Simulation summary

## Ba2PtO2 (barium platinum oxide) (space group I4/m)
HSE06 results
calculated min. direct gap: 0.72 eV
D_calc: 7.98 g/cm³
signed distance to the hull of all other phases (positive above): 468 meV per atom

## RbAgC2 (rubidium silver carbide) (space group P4/mmm)
r2SCAN results
calculated min. direct gap: 2.95 eV

## double perovskite Ba2InSbO6
HSE06 results
calculated min. direct gap: 2.62 eV

## Ni2In-type Rb2S (space group P63/mmc)
r2SCAN results
calculated min. direct gap: 2.65 eV

## Be4TeO7 (space group F-43m)
r2SCAN results
calculated min. direct gap: 2.39 eV

## Cs2AgLaCl6 (cesium silver lanthanum chloride) (space group Fm-3m)
HSE06 results
calculated min. direct gap: 5.56 eV

## CsNa2Sb (cesium sodium antimonide) (space group Fm-3m)
HSE06 results
calculated min. direct gap: 1.47 eV

## Ra2BaTeS2 (space group P-3m1)
r2SCAN+rVV10 results
calculated min. direct gap: 2.19 eV

## Ni3V2O8 (nickel vanadium oxide) (space group R-3m)
HSE06 results
calculated min. direct gap: 3.78 eV
expt.: Ni3V2O8 (Kagome staircase, commensurate antiferromagnetic state, Cmce): band gap 2.35 eV (single crystal, 1.6 K, optical absorption)

## KMnAuCl6 (potassium manganese gold chloride) (space group I-4)
r2SCAN+U results
calculated min. direct gap: 0.68 eV

## vacancy-ordered double perovskite Cs2SnCl6 (space group Fm-3m)
HSEsol results
calculated min. direct gap: 4.15 eV
calculated band gap with SOC: 4.12 eV
D_calc: 3.53 g/cm³
signed distance to the hull of all other phases (positive above): -82 meV per atom
expt.: optical gap 4.66 eV (diffuse reflectance), optical gap 4.89 eV (powder, diffuse reflectance)

## Sr2MnGaO5 (space group P4/mmm)
r2SCAN+U results
calculated min. direct gap: 1.99 eV

## tapiolite-(Mn) (MnTa2O6)
r2SCAN+rVV10 results
calculated min. direct gap: 1.63 eV

## Fe2WO6 (iron tungsten oxide) (space group P42/mnm)
r2SCAN results
calculated min. direct gap: 1.62 eV

## NaFe4S4 (sodium iron sulfide) (space group Cm)
HSE06 results
calculated min. direct gap: 1.26 eV

## La4Ag6O4Se5 (space group I4/mmm)
HSE06 results
calculated min. direct gap: 1.19 eV

## LiNi(SO4)F (space group P-1)
r2SCAN+U results
calculated min. direct gap: 4.62 eV

## Li4BaP2 (lithium barium phosphide) (space group R-3m)
HSE06 results
calculated min. direct gap: 2.00 eV

## BaCuScTe2S (space group Cmcm)
HSE06 results
calculated min. direct gap: 1.53 eV

## NO2I (space group P21/m)
HSE06 results
calculated min. direct gap: 2.98 eV

## Cs2RbTaS4 (cesium rubidium tantalum sulfide) (space group P212121)
HSE06 results
calculated min. direct gap: 3.91 eV
calculated band gap with SOC: 3.89 eV
D_calc: 3.81 g/cm³
signed distance to the hull of all other phases (positive above): 0 meV per atom

## B1 AlN
HSE06 results
calculated min. direct gap: 7.27 eV
expt.: AlN (F-43m): smallest direct gap 5.93 eV (film, spectroscopic ellipsometry)

## TiSbI3Cl4 (space group R-3)
HSE06 results
calculated min. direct gap: 2.35 eV

## thortveitite-type Cr2P2O7
r2SCAN results
calculated min. direct gap: 2.06 eV

## monoclinic AlNbO4
r2SCAN results
calculated min. direct gap: 4.27 eV

## KICl2 (space group P4/mmm)
HSE06 results
calculated min. direct gap: 2.28 eV

## Li3Y2AsP2 (space group R-3m)
HSE06 results
calculated min. direct gap: 1.31 eV

## SiC (space group Cmc21)
HSE06 results
calculated min. direct gap: 3.83 eV
expt.: SiC (3C, F-43m): smallest direct gap 6.0 eV (298 K)

## AgSn3SbTe5 (space group P3m1)
HSE06 results
calculated min. direct gap: 0.34 eV

## Ba2CrRuO6 (barium chromium ruthenium oxide) (space group Fm-3m)
r2SCAN+U results
calculated min. direct gap: 1.29 eV

## KAgSe (space group P4/nmm)
HSEsol results
calculated min. direct gap: 1.30 eV
D_calc: 4.96 g/cm³
signed distance to the hull of all other phases (positive above): 14 meV per atom
expt.: density 4.84 g/cm³ (PbFCl type, X-ray density, X-ray diffraction)

## LiBaNbSe4 (lithium barium niobium selenide) (space group I222)
r2SCANh results
calculated min. direct gap: 2.26 eV
D_calc: 4.32 g/cm³